Computed values

* HfO in P-62m, hexagonal, uniaxial strain ∥ [11-20]: -2%: r2SCAN elastic strain energy 5.243 meV/atom, σ_uniaxial (tensile > 0) -6.780 GPa
* Nb5MnAu4 in P4/mmm, tetragonal: HSE06 calculated band gap 0.00 eV
* MgZn5O6 in C222, orthorhombic, under biaxial strain of +1.6% in the (010) plane: PBEsol cell volume per atom 11.9 Å³ per atom
* Ca2Pd3As in R-3m: r2SCAN calculated band gap 0.00 eV
* Ru4NiSi5 in C2/m, monoclinic: SevenNet-l3i5 (machine-learned potential) cell volume per atom 12.6 Å³ per atom
* Mg2VO3 in Immm, orthorhombic, uniaxial strain ∥ [010]: -2%: r2SCAN cell volume per atom 9.4 Å³ per atom
* Ca2SrAl2As4 in C2/m, monoclinic: PBEsol N(E) within ~0.2 eV of E_F 0.026 states/eV per atom
* ordered Ga0.4Al0.6N in Imm2, orthorhombic, [001], [100] shear strain component = +4.5%: HSE06 calculated band gap 4.31 eV [lab value: Ga0.4Al0.6N (alloy, wurtzite, P63mc): band gap = 4.72 eV (film, 295 K, optical transmission)]
* Ni3GeTe2 in P63/mmc, hexagonal: HSE06 calculated band gap 0.00 eV
* AlTaNi2 in P4/mmm, tetragonal: mBEEF cell volume per atom 12.6 Å³ per atom
* RePd5Si in P4/mmm, tetragonal: PBEsol cell volume per atom 14.7 Å³ per atom
* Ga2Te5 in Cmc21, orthorhombic: PET-MAD-S 1.6+D3(BJ) (machine-learned potential) lowest q = 0 optical phonon frequency ν_opt (minus sign if imaginary) 18.60 cm^-1